DFT results

| Formula | Space group | Case | Theory | Remark | Result | lab value |
|---|---|---|---|---|---|---|
| NaBiSSe | I41md | -1.5% biaxial strain in the (110) plane | DFT-PBEsol | - | direction-averaged hole mass mh (harmonic mean) 0.128 m_e; E_strain 2.872 meV atom⁻¹; half-trace of the in-plane stress tensor (compression negative) -1.161 GPa | - |
| ZrTiSi4 | Pmmn | under biaxial strain of +1% in the (010) plane | DFT-PBE | - | density of electronic states g(E) within roughly 0.4 eV on either side of the Fermi level 0.280 states/eV per atom; E_strain 2.343 meV atom⁻¹; half-trace of the in-plane stress tensor (compression negative) 2.329 GPa | - |
| wurtzite ZnTe | - | - | DFT (r2SCAN) | - | volume per atom 29 Å3/atom | volume 27.59 Å³/atom (diffraction) |
| CoPd | P4/mmm | +2% biaxial strain in (001), no Poisson relaxation | MEAM (force field) | - | E_strain 19.51 meV atom⁻¹; half-trace of the in-plane stress tensor (compression negative) 11.49 GPa | - |
| ThAu2 | P6/mmm | at 1.5 gigapascals | r2SCAN+SOC | - | volume per atom 22 Å3/atom | ThAu2 (P6/mmm) at ambient pressure: volume 22.06 Å³/atom (diffraction) |
| C15 TaV2 | - | under biaxial strain of +2.4% in the (001) plane | DFT-PBE | without LO-TO splitting | ω_max(Γ) 350 1/cm | - |
| HgGaSn2O6 | R3 | +3% biaxial strain in (0001), no Poisson relaxation | DFT-PBEsol | - | calculated band-gap energy 0.0 eV | - |
| AlCu | Pm-3m | at 4 gigapascals | DFT (r2SCAN) | - | density of electronic states g(E) within roughly 0.2 eV on either side of the Fermi level 0.276 states/eV per atom | - |